Simulation summary

Calculations on Al2SeSCl2 (Pm, no. 6) (+2.4% [010] uniaxial strain, lateral dimensions fixed) with r2SCAN+D4 yield a computed energy gap of 3.90 eV. Calculations on Cd6S2Se3Te (Pm, no. 6) (ε_[001] = +1.6%, uniaxial) with PBEsol+D3 yield a computed energy gap of 0.32 eV. Calculations on Sr3CoZnO6 (R-3c, no. 167) (spin polarisation off) with r²SCAN yield a mean density of states in a window of roughly ±0.4 eV centred on EF of 0.616 states/eV per atom and an energy relative to the ferromagnetically initialized state of 194.7 meV per Co atom. Calculations on trinickel silicide (Pm-3m, no. 221) ((110) biaxial strain, ε∥ = +2%, ε⊥ = 0) with GGA-PBEsol yield a mean density of states in a window of roughly ±0.2 eV centred on EF of 0.585 states/eV per atom, an average Fermi velocity of 1.452 10⁵ m/s, an energy difference ΔE with respect to the unstrained lattice of 13.90 meV atom⁻¹ and a half-trace of the in-plane stress tensor (compression negative) of 10.18 GPa. With CAM-B3LYP, we obtain for Mg6TiO8 (Fm-3m, no. 225) (ε_[001] = +2%, uniaxial) (remark: without LO-TO splitting) an ω_max(Γ) of 699 cm^-1. With EAM (force field), we obtain for Co4FePtNi12 (P-1, no. 2) (ε_[100] = -1%, uniaxial) an average volume per atom of 11.0 Å³/atom. With optB88-vdW, we obtain for Fe6In2SnSb (P-6m2, no. 187) (spin polarisation off) a mean density of states in a window of roughly ±0.4 eV centred on EF of 2.095 states/eV per atom. With r²SCAN, we obtain for Ga2Al4N3P3 (Cm) (-2% biaxial strain in the (100) plane) a computed minimum vertical band gap of 0.626 eV. With r²SCAN, we obtain for Y6ScGaN8 (P2/m, no. 10) (-1.5% (001) biaxial strain) a lattice constant a of 5.819 Å, a unit-cell parameter b of 3.321 Å, a unit-cell edge length c of 11.19 Å, a ρ_calc of 5.915 g/cm^3, a nearest-neighbor distance averaged over all atoms of 2.336 Å and a shortest Sc nearest-neighbour distance of 2.274 Å. Calculations on hexagonal potassium bismuthide (P63/mmc, no. 194) with DFT-LDA (remark: without LO-TO splitting) yield an ω_max(Γ) of 135 cm^-1. Calculations on CaRhP (P42/mmc) with PBEsol+DMFT yield a largest paramagnetic-state d-shell local moment at long times of 0.088 Bohr magnetons, a largest instantaneous d-shell moment m_inst of 1.104 Bohr magnetons and a quasiparticle mass enhancement factor m*/mb of 1.115. With OFR2, we obtain for ZrAgAl (P-62m, no. 189) an average volume per atom of 18.4 Å³/atom. With vdW-DF-cx, we obtain for titanium aluminum carbide 312 MAX phase a computed energy gap of 0.00 eV. When it is measured, the band gap is 0 eV (MAX phase, a metal, no gap). With revPBE0, we obtain for sodium monouranate (Cmmm, no. 65) a computed minimum vertical band gap of 4.871 eV. Calculations on C10H10O2S2 (C2/c) (+0.75% biaxial strain in the (010) plane) with DFT-LDA yield a computed minimum vertical band gap of 3.673 eV. With DFT-LDA, we obtain for TiNiAl6 (C2/m, no. 12) (pressure: 10 GPa) a computed energy gap of 0.00 eV. With DFT-LDA, we obtain for inverse Heusler Fe2CoGe (+2% (110) biaxial strain) a total magnetic moment per atom of 1.21 Bohr magnetons per atom. As measured, unstrained Fe2CoGe (F-43m) has a saturation moment per atom of 1.25 μB (polycrystal, 5 K, SQUID magnetometry at 5 T). With HISS+SOC, we obtain for CdTaNO2 (P4mm, no. 99) a computed minimum vertical band gap of 2.733 eV. Calculations on MoNi9Bi2 (P4/mmm) with r²SCAN yield a ρ_calc of 10.98 g/cm^3, a nearest-neighbor distance averaged over all atoms of 2.549 Å, a lattice constant a of 3.678 Å, a unit-cell edge length c of 11.65 Å and a Bi-site bond length averaged over the 12 nearest neighbours of 2.723 Å. With MACE-MPA-0 (machine-learned potential), we obtain for NiFe (Pm-3m, no. 221) an E_form of 0.06 eV atom⁻¹. With GGA-PBEsol, we obtain for Al4NP2Sb (Pm, no. 6) (Pm chemical order, 46% hetero-pairs) an average volume per atom of 19.0 Å³/atom. With MACE-MPA-0 (machine-learned potential), we obtain for Ge6Se5Te (C2/m) (remark: without LO-TO splitting) an ω_max(Γ) of 183 cm^-1. With HSE, we obtain for Li4HF3 (Pm-3m, no. 221) a lattice constant a of 4.012 Å, a ρ_calc of 2.205 g/cm^3 and a nearest-neighbor distance averaged over all atoms of 2.006 Å. With GGA-PBEsol, we obtain for InGaPAs (Pmm2, no. 25) (+1.6% (001) biaxial strain) (remark: doubtful: the gap is so narrow that the bands may be inverted) a harmonic mean of the directional hole effective masses of 0.059 m_e.